1. Ir4Si5 (P21/m): r2SCAN cell length a 5.911 Å, lattice constant b 3.622 Å, lattice constant c 12.38 Å
2. Pd3In intermetallic (Pm-3m), In-site Sn (SnIn), 1-in-8 replacement: r2SCAN cell length a 3.999 Å, average of the 12 shortest interatomic distances from the doping site 2.820 Å, relative variation of the volume per atom 0.011 %
3. ScNbAs (P4/nmm), Sn substituting for Nb, 1 in 8: r2SCAN cell length a 3.879 Å, lattice constant c 7.462 Å, average of the 8 shortest interatomic distances from the doping site 2.808 Å, relative variation of the volume per atom 1.376 %
4. Ca4OCl6 (P6_3mc), O-site F (FO), 1-in-4 replacement: r2SCAN cell length a 9.057 Å, lattice constant c 6.875 Å, average of the 4 shortest interatomic distances from the doping site 2.362 Å, relative variation of the volume per atom 0.416 %
5. InGa7P5As3 (Pm), P-site N (NP) (site 1 of 5), 1-in-10 replacement: r2SCAN cell length a 6.784 Å, lattice constant b 3.911 Å, lattice constant c 12.97 Å, average of the 4 shortest interatomic distances from the doping site 2.103 Å, relative variation of the volume per atom -2.959 %
6. Si8Ge3Sn5 (P1), Sn-site Pb (PbSn) (next to 1 Ge and 3 Si), 1-in-10 replacement: r2SCAN cell length a 4.132 Å, lattice constant b 9.243 Å, lattice constant c 10.90 Å, average of the 4 shortest interatomic distances from the doping site 2.666 Å, relative variation of the volume per atom 0.533 %
7. hafnium tungsten ruthenium oxide (HfW2RuO8) (Cmm2), O-site Cl (ClO) (site 1 of 4), 1-in-16 replacement: r2SCAN cell length a 7.073 Å, lattice constant b 6.804 Å, lattice constant c 5.922 Å, average of the 3 shortest interatomic distances from the doping site 2.432 Å, relative variation of the volume per atom 4.043 %
8. zirconium aluminum silicide (ZrAl2Si) (I4/mmm), Al-site Sn (SnAl), 1-in-18 replacement: r2SCAN cell length a 3.856 Å, lattice constant c 9.057 Å, average of the 12 shortest interatomic distances from the doping site 2.989 Å, relative variation of the volume per atom 1.223 %
9. tetragonal Pt3Al (P4/mbm), Pt-site Zn (ZnPt) (site 2 of 3), 1-in-24 replacement: r2SCAN cell length a 5.453 Å, lattice constant c 7.914 Å, average of the 13 shortest interatomic distances from the doping site 2.799 Å, relative variation of the volume per atom -0.280 %
10. magnesium indium bromide (MgInBr3) (Pnma), Br-site Te (TeBr) (1-fold site), 8.33% Te doping: r2SCAN cell length a 9.586 Å, lattice constant b 3.924 Å, lattice constant c 15.62 Å, ⟨d_NN⟩ at the dopant site 2.949 Å, relative variation of the volume per atom -0.007 %
11. Cs4Cu2SbBi (Amm2), Cu-site Zn (ZnCu), 1-in-8 replacement: r2SCAN cell length a 7.048 Å, lattice constant b 11.87 Å, lattice constant c 8.004 Å, average of the 2 shortest interatomic distances from the doping site 2.539 Å, relative variation of the volume per atom 0.646 %
12. V4MoCr3 intermetallic (Pmmm): r2SCAN cell length a 2.948 Å, lattice constant b 4.177 Å, lattice constant c 8.263 Å
13. In4Ga2PAs5 (Pm): r2SCAN cell length a 7.271 Å, lattice constant b 4.187 Å, lattice constant c 10.27 Å
14. In5AlPSb5 (P1): r2SCAN cell length a 4.521 Å, lattice constant b 9.032 Å, lattice constant c 10.07 Å
15. rhombohedral antimony(III) telluride (R-3m), Sb-site Ni (NiSb), 1-in-14 replacement: r²SCAN+rVV10 cell length a 4.240 Å, lattice constant c 30.78 Å, average of the 6 shortest interatomic distances from the doping site 2.787 Å, relative variation of the volume per atom -2.604 %
16. α-TiCr2, Ti-site Ag (AgTi), 25% Ag doping: r2SCAN cell length a 6.812 Å, average of the 16 shortest interatomic distances from the doping site 2.871 Å, relative variation of the volume per atom 0.167 %
17. L21 ScPd2Ga: r2SCAN cell length a 6.337 Å [lab value: a = 6.346 Å (diffraction)]
18. WMo2VS8 (P3m1), Sb substituting for S (site 4 of 8), 1 in 24: r²SCAN+D3(BJ) cell length a 3.171 Å, lattice constant c 24.92 Å, average of the 3 shortest interatomic distances from the doping site 2.787 Å, relative variation of the volume per atom 1.679 %
19. Ba2TiSnO6 (Fm-3m): r2SCAN cell length a 8.132 Å, density 6.635 g cm⁻³, average nearest-neighbor distance 2.173 Å, average nearest-neighbor distance around Ba (CN = 12) 2.876 Å
20. indium(III) sulfide (R-3c), In-site Ni (NiIn), 1-in-12 replacement: r2SCAN cell length a 6.540 Å, lattice constant c 17.59 Å, average of the 6 shortest interatomic distances from the doping site 2.419 Å, relative variation of the volume per atom -2.622 %
21. MgAgSn intermetallic (I4/mmm): r2SCAN (remark: doubtful: the k-mesh, or the interpolation on it, may be too coarse) cell length a 3.208 Å, lattice constant c 25.16 Å
22. Pb6SeTe5 (Pmmm): r2SCAN cell length a 4.572 Å, lattice constant b 6.498 Å, lattice constant c 13.73 Å
23. HfNbCr4 (F-43m), Mn substituting for Cr, 1 in 16: r2SCAN cell length a 6.973 Å, average of the 6 shortest interatomic distances from the doping site 2.459 Å, relative variation of the volume per atom -0.392 %
24. CaRuSn, (100) film, about 9 Å thick (on the ordered crystal's own axes): PBEsol cell length a 4.508 Å, lattice constant b 6.824 Å, average nearest-neighbor distance 2.712 Å, z_max − z_min of the atomic positions 6.848 Å
25. In2Al2AsSb3 (Cm): r2SCAN cell length a 7.641 Å, lattice constant b 4.413 Å, lattice constant c 29.09 Å
26. Cu2ZnSiSe4 (Pmn21), Cr substituting for Si, 1 in 4: r2SCAN cell length a 7.774 Å, lattice constant b 6.764 Å, lattice constant c 6.457 Å, average of the 4 shortest interatomic distances from the doping site 2.372 Å, relative variation of the volume per atom 0.447 %
27. InSiTe3, Si-site P (PSi) in a sheet, 1-in-6 replacement: r2SCAN cell length a 7.144 Å, z_max − z_min of the atomic positions 3.835 Å, average of the 4 shortest interatomic distances from the doping site 2.461 Å, areal strain based on area per atom 0.721 %
28. Pd12AuIn3 (P4/mmm), Ge substituting for In (site 2 of 2), 1 in 6: r2SCAN cell length a 4.021 Å, lattice constant c 15.56 Å, average of the 12 shortest interatomic distances from the doping site 2.763 Å, relative variation of the volume per atom -0.856 %
29. strontium tellurate, (100)-cut slab, ≈8-Å-thick layer: PBEsol cell length a 5.040 Å, lattice constant b 13.12 Å, average nearest-neighbor distance 1.981 Å, z_max − z_min of the atomic positions 7.803 Å
30. HP2-silicon disulfide (P2_1/c), S-site Ge (GeS) (site 3 of 6), 1-in-24 replacement: HSE06 cell length a 7.586 Å, lattice constant b 7.508 Å, lattice constant c 15.05 Å, average of the 2 shortest interatomic distances from the doping site 2.495 Å, relative variation of the volume per atom 0.097 %
31. barium strontium rhodium oxide (BaSrRhO3) (C2/m): r2SCAN cell length a 13.73 Å, lattice constant b 3.861 Å, lattice constant c 7.576 Å
32. Zn8S5Se2Te (P3m1): r2SCAN cell length a 3.922 Å, lattice constant c 25.68 Å